Calculated properties

formula & space group & case & functional & remark & result & experiment \\
\hline
L1₂-ordered AgPd3 & - & ε_biax = -1.5% in the (001) plane & DFT (r2SCAN) & doubtful & mean Fermi speed 3.110 10⁵ m/s & - \\
chalcopyrite CdGeP2 & I-42d & -0.5% biaxial strain in the (001) plane & DFT (r2SCAN) & - & lowest zone-centre optic mode frequency (negative when imaginary) 64.48 cm^-1 & - \\
chalcopyrite copper aluminium diselenide & - & ε_biax = +2% in the (100) plane & DFT (r2SCAN) & - & energy relative to the unstrained structure 4.614 meV/atom; average in-plane stress (σxx + σyy)/2 (tensile > 0) 1.690 GPa & - \\
MgBaSi & P4/nmm & - & DFT (r2SCAN) & - & E_f 0.21 eV/atom & - \\
CrB-type yttrium monosilicide & Cmcm & +0.8% [100] uniaxial strain & OFR2 & - & average DOS within approximately ±0.2 eV of the Fermi level 0.502 states/eV per atom; mean Fermi speed 4.526 10⁵ m/s; energy relative to the unstrained structure 0.498 meV/atom; stress along the uniaxial loading direction (positive for tension) 1.130 GPa & - \\
BiBa4Te2I & I4/mmm & - & MS-PBEl & - & average electron effective mass 0.37 mₑ & - \\
Cd4S3Te & Cm & - & DFT (PBEsol) & - & cell volume per atom 26.9 Å^3/atom & - \\
Cu2ZrY & Amm2 & - & HISS & - & average DOS within approximately ±0.2 eV of the Fermi level 0.739 states/eV per atom; mean Fermi speed 2.518 10⁵ m/s & - \\
dicobalt silicide & P-62m & - & HISS & - & cell volume per atom 11.2 Å^3/atom & Co2Si (Pnma): volume = 10.89 Å³/atom (diffraction) \\
Al6C3Te2S & C2 & - & DFT-LDA & - & average DOS within approximately ±0.4 eV of the Fermi level 0.213 states/eV per atom & - \\
TlY2RbSe4 & P-6m2 & - & DFT (r2SCAN) & - & E_f -1.83 eV/atom & - \\
Au3YP & I4mm & - & mBEEF & doubtful: it relaxed to a cell whose proportions differ from the given one's by over 8% & average DOS within approximately ±0.2 eV of the Fermi level 0.311 states/eV per atom & - \\
SnAg2BaS4 & I222 & uniaxially strained by -3.6% along [010], zero transverse strain & hybrid DFT (HSE06) & - & lowest zone-centre optic mode frequency (negative when imaginary) 28.37 cm^-1 & - \\
Pt2Ge2TeS & P21 & - & DFT (r2SCAN) & - & cell volume per atom 19.1 Å^3/atom & - \\
PtMn2Ge & P4/mmm & -2.4% [100] uniaxial strain & SevenNet-0 (machine-learned potential) & without LO-TO splitting & top zone-centre optical mode 189 cm^-1 & - \\
ZnNiLa2Si2 & Pmm2 & - & DFT (r2SCAN) & - & electron-phonon coupling parameter 0.570; electron mean free path λ (300 K) 3.143 nm & - \\